Calculated properties

Crystal & Space group & Case & Functional & Remark & Result & measured \\
\hline
Se & P3121, trigonal & at a pressure of 4 GPa & PBE+D4 & - & atomic volume 21.9 Å³/atom & Se (P21/c) at ambient pressure: volume = 29.25 Å³/atom (150 K, diffraction) \\
Bi1 K1 O6 Ti2 & Fm-3m, cubic & - & r2SCAN & - & average electron effective mass 0.31 m0 & - \\
ordered LiFeP0.5As0.5 & P4mm, tetragonal & - & LDA & doubtful: it includes the strain energy of another functional's geometry & formation energy from the elements -0.67 eV/atom & - \\
B2 IrAl & - & - & PBEsol & - & Voigt–Reuss–Hill shear modulus 100.5 GPa; Hill Young's modulus E_H 265.6 GPa; C11 331.5 GPa; C12 208.0 GPa; C44 139.2 GPa & - \\
Au & - & - & optB88-vdW & - & bulk modulus 144 GPa & bulk modulus = 166 GPa (approximate) \\
chalcopyrite ZnSiAs2 & - & - & PBE & - & average electron effective mass 0.06 m0 & - \\
Ge5 Sn1 & P3m1, trigonal & at a pressure of 6 GPa & TPSS & - & N(E) within ~0.2 eV of E_F 0.037 states/eV per atom & - \\
Re1 S4 Ta1 & P-6m2, hexagonal & - & r2SCAN & - & magnetic moment 0.00 μ_B/atom & - \\